In experiments on unstrained V3B4 (Immm), the volume is 8.62 Å³/atom (295 K, diffraction). V3B4 [Immm] (ε_biax = -2% in the (010) plane) was studied in PET-MAD-S 1.6 (machine-learned potential), where its V/N equals 8 Å^3/atom.

Within PBE, ordered In0.5Sc0.5N [P3m1] is found to have a me* of 0.21 m₀.

Within PBEsol, FeCoPdCu [Pmmm] (+3% biaxial strain in the (001) plane) is found to have a DOS near EF (about ±0.2 eV) of 0.901 states/eV per atom, an average electron speed at the Fermi level of 2.812 10⁵ m/s, a spin polarization P close to the Fermi level of -63.73 %, a max. atomic spin moment ms of 2.956 μ_B, a strain energy of 16.68 meV atom⁻¹ and an average in-plane stress (tensile positive) of 6.958 GPa.

As measured, Sb2S3 (Pnma) has a volume of 24.38 Å³/atom (293 K, diffraction). Within SevenNet-0+D3(BJ) (machine-learned potential), Sb2S3 [C2/m] is found to have a V/N of 23 Å^3/atom.

Within PBE, ordered MgS0.8Se0.2 [I4/mmm] is found to have a formation energy of -1.4 eV/atom.

Within MACE-MPA-0 (machine-learned potential), ordered Sn0.5Ge0.5Sb2Te4 [C2/m] (ε_biax = -0.8% in the (100) plane) is found to have a V/N of 31 Å^3/atom.

Within rev-vdW-DF2, ordered InSe0.5S0.5 [P-6m2] (remark: doubtful: the gap is so narrow that the bands may be inverted) is found to have a me* of 0.07 m₀.

GaIn5N6 [P31m] was studied in PBE0, where its theoretical direct gap Eg,dir equals 1.654 eV.

Within PBE, a sheet of BSb is found to have an ionization potential (IP) of 4.5 eV.

Within PBE, PbSc2SrO6 [P4/mmm] (at 2 gigapascals) is found to have a V/N of 14 Å^3/atom.

Within rSCAN, Mo3RuPt2Si3 [P3m1] (remark: doubtful: it includes the strain energy of another functional's geometry) is found to have a formation energy of -0.2 eV/atom.

TaScLa2O7 [Cmmm] was studied in r2SCAN, where its hole eff. mass (directional harmonic avg.) equals 1.348 m₀.

ZnPbSeTe [P3m1] was studied in PBE, where its V/N equals 35 Å^3/atom.

TaAl2 [P6/mmm] was studied in PBEsol, where its V/N equals 16 Å^3/atom.

Within PBEsol, ordered CoGe0.4Si0.6 [P4/mmm] (ε_biax = +2.25% in the (001) plane) is found to have a net magnetization of 0.2 μB per atom.

K2S3 [Cmc21] was studied in HSE06@PBE, where its theoretical direct gap Eg,dir equals 2.373 eV.

Al4P2AsSb [Pmm2] (at 6 GPa) was studied in HSE06@PBE, where its theoretical direct gap Eg,dir equals 1.198 eV.

Within LDA, Al3YO6 [R3] (remark: doubtful) is found to have a hole eff. mass (directional harmonic avg.) of 1.067 m₀.

ordered NbAs0.375P0.625 [Cm] (+3% biaxial strain parallel to (001), zero out-of-plane strain) was studied in PBEsol, where its strain energy equals 36.22 meV atom⁻¹ and its average in-plane stress (tensile positive) equals 11.21 GPa.

Na3BrI2 [P-3m1] was studied in PBE0@PBE, where its theoretical VBM–CBM gap equals 5.0 eV.

Within PBEsol, Zn3Cd3STe5 [P3m1] is found to have a formation energy of -0.4 eV/atom.

Si3CO8 [P1] was studied in PBEsol, where its formation energy equals -2.3 eV/atom.

Within GFN1-xTB (tight binding), ordered Si0.5Sn0.25Ge0.25 [P31m] (ε_biax = -2% in the (0001) plane) is found to have a strain energy of 8.944 meV atom⁻¹ and an average in-plane stress (tensile positive) of -2.939 GPa.

Within PBE, Suzuki-type MgLi6Cl8 is found to have a V/N of 18 Å^3/atom.